r2SCAN+D3(BJ)-ATM gives Bi3Te2Se (space group P-3m1, #164) a calculated band gap E_g of 0.00 eV.
HSE06@PBE gives MgCdSSe (space group R3m, #160) (at the lattice parameters of MgPbSSe) a calculated band gap E_g of 1.37 eV.
TPSS gives HfZr3O8 (space group P1, #1) a calculated band gap E_g of 3.87 eV.
HSEsol gives Al5P3As2 (space group R3m, #160) a calculated band gap E_g of 1.96 eV.
DFT-LDA predicts that RuMo (space group P3m1, #156) has a calculated band gap E_g of 0.00 eV. As measured, Mo0.5Ru0.5 (alloy) has a band gap of 0 eV (a metal, no gap).
r2SCAN meta-GGA gives PtOS (space group P4/nmm, #129) a calculated band gap E_g of 0.00 eV.
HSE06@PBE gives Bi2InGaO6 (space group P-6m2, #187) (at the lattice parameters of Y2InGaO6) a calculated band gap E_g of 2.29 eV.
r2SCAN meta-GGA predicts that rock salt yttrium monobismuthide (space group Fm-3m, #225) has a calculated band gap E_g of 0.00 eV. As measured, it has a band gap of 0 eV (metallic, no gap).
DFT (PBE) gives SnGe3 (space group P-4m2) (-1% biaxial strain in the (110) plane) a calculated band gap E_g of 0.00 eV.
DFT (PBEsol) predicts that Ba2HfRuO6 (space group P4/mmm, #123) (remark: not the ground state) has a calculated band gap E_g of 0.00 eV.
DFT (PBEsol) gives VPd3Ni2SiGe2 (space group Pm, #6) (under biaxial strain of +2.4% in the (001) plane) a calculated band gap E_g of 0.00 eV.
HSE06 hybrid DFT predicts that a nanosheet of Ge2PBr (under an in-plane biaxial strain of +1.2%) has a calculated band gap E_g of 1.57 eV.
DFT (PBEsol) gives Cs2SnCl3I3 (space group R3m, #160) a calculated band gap E_g of 0.79 eV.
GW (G0W0@PBE) gives SnSiO4 (space group I-4m2, #119) a calculated band gap E_g of 4.12 eV.
DFT (PBEsol) predicts that BaMg2P2 (space group P-3m1, #164) has a calculated band gap E_g of 1.09 eV.
WC predicts that Au4MgGe (space group P-6m2, #187) has a calculated band gap E_g of 0.00 eV.
HSE06@PBE predicts that SiAsCl (space group Ima2, #46) (under an applied pressure of 1 GPa) has a calculated band gap E_g of 1.53 eV.
GW (G0W0@PBE) gives InGa2P3 (space group P3m1, #156) (uniaxial strain ε = -3% along [0001]) a calculated band gap E_g of 1.63 eV.
HSE06@PBE predicts that Si2GeO6 (space group C222, #21) (under biaxial strain of +3% in the (001) plane) has a calculated band gap E_g of 6.23 eV.
DFT-LDA gives Ta3VO10 (space group Pm, #6) (under biaxial strain of +2.4% in the (001) plane) a calculated band gap E_g of 1.44 eV.
DFT-LDA gives SnGe2N4 (space group Imma) (+2% biaxial strain in the (001) plane) a calculated band gap E_g of 0.57 eV.
DFT (PBE) gives Ge5Si3 (space group P3m1, #156) (under an applied pressure of 2 GPa) a calculated band gap E_g of 0.22 eV.
r2SCAN meta-GGA gives Cu4SnSiO8 (space group P2/m) (+1.5% biaxial strain in the (001) plane) a calculated band gap E_g of 0.00 eV.
WC predicts that ScVSi2 (space group Pmc21) has a calculated band gap E_g of 0.00 eV.